DFT results

Compound, Symmetry, System, Theory, Remark, Computed electronic band gap [eV], experiment
Mg2Cd4Se3Te3, P3m1, at 3 GPa, RPBE+D3, -, 0.85, -
Ga2SbAs, "P-4m2, #115", under biaxial strain of -1.5% in the (100) plane, HSE06@PBE, "doubtful: the step to a band edge, which was taken from another method's bands, may not hold here", 0.74, "unstrained GaAs0.5Sb0.5 (alloy, F-43m): band gap = 0.81 eV"
ZrTi3O8, Cm, at 10 GPa, HSE, -, 4.57, -
SnSi7C4Ge4, P3m1, -1.6% biaxial strain in the (0001) plane, GGA-PBE, -, 0.00, -
wurtzite CdTe, -, -, PBEsol0, -, 1.78, "CdTe (P63mc): band gap = 1.47 eV (film, UV-Vis absorption)"
AlSc5N6, "R3, #146", constrained to the Ga5AlN6 lattice, HSE, -, 4.51, -
Cd3P2, "Pn-3m, #224", -, HSE, -, 0.00, Cd3P2 (P42/nmc): band gap = 0.53 eV (300 K)
Cd3SSeTe, "P3m1, #156", under biaxial strain of +3% in the (0001) plane, GGA-PBEsol, doubtful: the gap is so narrow that the bands may be crossed or inverted, 0.11, -